Within r2SCAN+D4, Cs₂Rb₂KCuAs₂ [R3̄m] (cell parameters taken from Cs₂Rb₂KCuSb₂) is found to have a calculated direct gap Eg,dir of 0.539 eV.
double perovskite NaLa₂TaO₆ was studied in r2SCAN meta-GGA, where its calculated direct gap Eg,dir equals 4.628 eV.
Al4PAsSb2 [I-42m] was studied in GW (G0W0 from HSE06), where its calculated direct gap Eg,dir equals 1.812 eV.
Mg₂AlBiO₆ [R3] was studied in HSEsol, where its calculated direct gap Eg,dir equals 3.279 eV.
KAlSe2 [I-42d] (at 4 GPa) was studied in MN15, where its calculated direct gap Eg,dir equals 5.103 eV.
Within HSE06 hybrid DFT, Sc₂CuAgO₄ [P6̄m2] is found to have a calculated direct gap Eg,dir of 3.638 eV, a G_VRH of 44.73 GPa, an E_Hill of 121.2 GPa, a second-order elastic constant C11 of 220.7 GPa, a second-order elastic constant C12 of 68.28 GPa and a second-order elastic constant C13 of 87.09 GPa.
CsY₂TlTe₄ [P6̄m2] ((0001)-plane biaxial strain: +2.4%, cell clamped out of plane) was studied in GLLB-SC, where its calculated direct gap Eg,dir equals 3.315 eV.
Sn₃Br₂I₄ [P3̄m1] (P = 4 GPa) was studied in evGW0@PBEsol, where its calculated direct gap Eg,dir equals 2.039 eV.
Within HSE06 hybrid DFT, Cd4S3Se [Pm] (+4.5% shear strain between [100] and [001]) is found to have a calculated direct gap Eg,dir of 1.904 eV, a direction-averaged hole mass mh (harmonic mean) of 0.469 m₀, a strain-induced change in total energy of 2.594 meV atom⁻¹ and a shear stress component of 0.694 GPa.
Within PBE0-1/3, Cd6S2Se3Te [Cm] (-1.6% biaxial strain in the (001) plane) is found to have a calculated direct gap Eg,dir of 2.406 eV.
Within DD-RSH-CAM, Ag₂MgSiO₄ [I4̄] (P = 2 GPa) is found to have a calculated direct gap Eg,dir of 4.289 eV.
BaSeP₂O₈ [C2/m] ((001) in-plane biaxial strain of -1.5%) was studied in optB88-vdW, where its calculated direct gap Eg,dir equals 3.359 eV.
Within B3LYP, AuCl3 [P21/c] is found to have a calculated direct gap Eg,dir of 2.881 eV.
Within HSE12s, Pb₃O₄ [P2₁/c] (cell parameters taken from Sn₃O₄) is found to have a calculated direct gap Eg,dir of 2.993 eV.
Within HSE06@PBE, BaPbHf₂O₆ [Pmm2] is found to have a calculated direct gap Eg,dir of 4.972 eV.
CsHS [P2₁/m] was studied in DFT (PBEsol), where its calculated direct gap Eg,dir equals 3.115 eV.
Within DD-r2SCANH, Sn2PtS6 [C2/m] (-1.5% biaxial strain in the (001) plane, other dimensions held) is found to have a calculated direct gap Eg,dir of 2.510 eV.
orthorhombic antiperovskite Ca₃SiO [Pnma] (-1.5% [100] uniaxial strain) was studied in vdW-DF2, where its calculated direct gap Eg,dir equals 0.374 eV. As measured, unstrained Ca3SiO (Pnma) has a band gap of 0.87 eV (powder, diffuse reflectance).
Within HSEsol, LaAgSeSO₈ [P3m1] ((0001) in-plane biaxial strain of +2.4%) is found to have a calculated direct gap Eg,dir of 4.835 eV.
Within HSE06 hybrid DFT, CaZrN2 [I41/amd] is found to have a calculated direct gap Eg,dir of 0.915 eV and a direction-averaged hole mass mh (harmonic mean) of 0.430 m₀.
Sn₃SbO₄F₃ [R3] was studied in DFT (PBEsol), where its calculated direct gap Eg,dir equals 2.705 eV.
Within HSE06 hybrid DFT, Ti2SnSi3C6 [P1] (remark: doubtful: this method may have relaxed the cell to another structure than the given one) is found to have a calculated direct gap Eg,dir of 0.870 eV.
Within HSE06 hybrid DFT, BaSrLi₂Sb₂ [P3̄m1] is found to have a calculated direct gap Eg,dir of 1.563 eV.
Within HSE06@PBE, alpha-alane (AlH₃) is found to have a calculated direct gap Eg,dir of 3.809 eV. Measurements on it find an optical gap of 3.72 eV (powder, UV-vis diffuse reflectance absorption edge).
Within r2SCAN meta-GGA, Cs₂KIrO₆ [Fm3̄m] is found to have a calculated direct gap Eg,dir of 0.671 eV.
Within DD-RSH-CAM, Li2InGaSe4 [I-42m] is found to have a calculated direct gap Eg,dir of 2.003 eV.
BaCaSn₂O₆ [P4/mmm] was studied in SCAN+rVV10, where its calculated direct gap Eg,dir equals 2.114 eV.
Na₅CuO₂Te [P4/mmm] was studied in DFT (PBEsol), where its calculated direct gap Eg,dir equals 1.631 eV.
C₂ZnN₂Te₂ [C2/m] (P = 0.5 GPa) was studied in DSH, where its calculated direct gap Eg,dir equals 2.957 eV.
Within PBE0, HfSHCl [R3m] is found to have a calculated direct gap Eg,dir of 4.145 eV.
In4GaP4Sb [Imm2] was studied in HSEsol, where its calculated direct gap Eg,dir equals 0.670 eV.
Within DFT (PBEsol), Pb2MgCdSn2Se6 [C2] (-1% biaxial strain in the (010) plane) (remark: doubtful: the gap is so narrow that the bands may be crossed or inverted) is found to have a calculated direct gap Eg,dir of 0.376 eV.